Simulation summary

Measurements on unstrained CSi (R3m) find a volume of 10.35 Å³/atom (diffraction). We ran GFN1-xTB (tight binding) on 4H-CSi (space group No. 186) (+1% isotropic strain within the (0001) plane) and found that its atomic volume is 11.5 Å³ per atom. We ran WC on rhombohedral CNTaV (space group No. 160) and found that its mean density of states in a window of roughly ±0.2 eV centred on E$_{F}$ is 0.417 states/eV per atom and its Fermi velocity averaged over the Fermi surface is 4.759 10⁵ m/s. We ran GGA-PBE on GeSb2SeTe3 (space group R3m) (-0.8% biaxial strain in the (0001) plane) (remark: doubtful) and found that its mean density of states in a window of roughly ±0.2 eV centred on E$_{F}$ is 0.243 states/eV per atom. We ran PBE0@PBE on CsBiO2 (space group R-3m) and found that its computed E$_{g}$ (direct) is 3.240 eV. When trigonal ordered Cd$_{0.25}$Zn$_{0.75}$S (space group No. 156) (biaxially strained by +2% in the (0001) plane, cell otherwise fixed) is calculated with TPSS, the directional harmonic mean hole mass ⟨1/m$_{h}$*⟩⁻¹ is 0.502 m₀. Measurements on Ni (Fm-3m) find a volume of 10.94 Å³/atom (diffraction). When hcp Ni (space group P63/mmc) is calculated with EAM (force field), the atomic volume is 10.9 Å³ per atom. Measurements on unstrained Ge3N4 (α, P31c) find a = 8.202, c = 5.941 Å and a density of 5.25 g/cm³. We ran GGA-PBEsol on trigonal Ge$_{3}$N$_{4}$ (space group No. 159) ([0001] axis strained uniaxially by +1.2%) and found that its unit cell dimension a is 8.204 Å, its c-axis lattice parameter is 6.020 Å, its theoretical density is 5.185 g/cm³, its average nearest-neighbor distance is 1.839 Å, its smallest first-neighbour distance of germanium is 1.834 Å and its d$_{max}$ from Ge to its first coordination shell is 1.858 Å. We ran MACE-MPA-0 (machine-learned potential) on cubic CaFe$_{4}$Ta (space group No. 216) (+1% isotropic strain within the (001) plane) and found that its ΔE vs. the undeformed cell is 1.396 meV per atom and its mean in-plane normal stress in the tension-positive convention is 1.492 GPa. When monoclinic C$_{11}$Si (space group No. 8) is calculated with rev-vdW-DF2, the directional harmonic mean hole mass ⟨1/m$_{h}$*⟩⁻¹ is 0.502 m₀. We ran GGA-PBE on rhombohedral AgBr$_{2}$Cu (space group No. 160) ([0001] axis strained uniaxially by +2.25%) and found that its unit cell dimension a is 4.137 Å, its c-axis lattice parameter is 21.91 Å, its theoretical density is 5.080 g/cm³, its average nearest-neighbor distance is 2.535 Å, its smallest first-neighbour distance of silver is 2.691 Å and its d$_{max}$ from Ag to its first coordination shell is 2.737 Å. When InGaN2 (space group Cm) (+1% uniaxial strain along [001], other dimensions held) is calculated with GGA-PBEsol, the ΔE vs. the undeformed cell is 0.953 meV per atom and the σ$_{uniaxial}$ (tensile > 0) is 2.512 GPa. We ran r²SCAN on rhombohedral IrNi$_{3}$Si$_{4}$ (space group No. 146) and found that its mean density of states in a window of roughly ±0.2 eV centred on E$_{F}$ is 0.259 states/eV per atom. When cubic La$_{2}$MgS$_{4}$ (space group No. 227) (external pressure of 1.5 GPa) is calculated with LDA, the atomic volume is 26.6 Å³ per atom. We ran PET-OMAD-S (machine-learned potential) on trigonal HfMoN (space group No. 156) and found that its enthalpy of formation is -0.89 eV per atom. Experimentally, SiO2 (P42/mnm) has a volume of 7.75 Å³/atom (diffraction). We ran AM05 on stishovite (SiO2) (space group P42/mnm) and found that its atomic volume is 7.9 Å³ per atom. When orthorhombic GeSiTaTi (space group No. 47) ([100] axis strained uniaxially by +1%) is calculated with LDA, the mean density of states in a window of roughly ±0.2 eV centred on E$_{F}$ is 0.487 states/eV per atom.